* Ca3Sn(CN2)4 (space group R3m): r²SCAN V/N 14.9 A^3/atom
* W3Ga (space group Pmna): r²SCAN V/N 15.6 A^3/atom
* Cu4MgO5 (space group I4/m): r²SCAN V/N 10.0 A^3/atom
* SnB2O4 (space group R-3): r²SCAN V/N 14.1 A^3/atom
* B2O3 (space group Pbcn): r²SCAN V/N 7.5 A^3/atom; vs measured: B2O3 (P3121): volume 9.05 Å³/atom (diffraction)
* L10 CuAu (space group P4/mmm): r²SCAN V/N 14.5 A^3/atom; vs measured: volume 14.39 Å³/atom (diffraction)
* Lu5GaTe4 (space group C2/m): r2SCAN+rVV10 V/N 26.6 A^3/atom
* copper indium selenide (CuInSe2) (space group Pmc2_1): r2SCAN+rVV10 V/N 24.2 A^3/atom; vs measured: CuInSe2 (I-42d): volume 24.24 Å³/atom (diffraction)